We ran SOGGA on Li2Bi2SeS [Pm] and found that its volume is 24.2 Å³ per atom.

When CaTi2N3 [Immm] is calculated with PET-MAD-S 1.6 (machine-learned potential), the volume is 11.8 Å³ per atom.

When Sn2Ge3C [P3m1] is calculated with DFT-PBEsol, the volume is 22.3 Å³ per atom.

When Rb2PdH4 [P42/mnm] is calculated with BLYP, the volume is 23.0 Å³ per atom. When Rb2PdH4 (P42/mnm) is measured, the volume is 20.60 Å³/atom (diffraction).

We ran DFT-r2SCAN on Cu2HgPbS3Se [Cm] and found that its volume is 23.0 Å³ per atom.

We ran DFT-HSE06 on Cs2MgSnTe4 [I-42m] and found that its volume is 40.5 Å³ per atom.

We ran SevenNet-l3i5 (machine-learned potential) on Sc2Zr3Zn2 [R3m] and found that its volume is 20.7 Å³ per atom.

When AlIn7 [P-6m2] is calculated with DFT-r2SCAN, the volume is 25.0 Å³ per atom.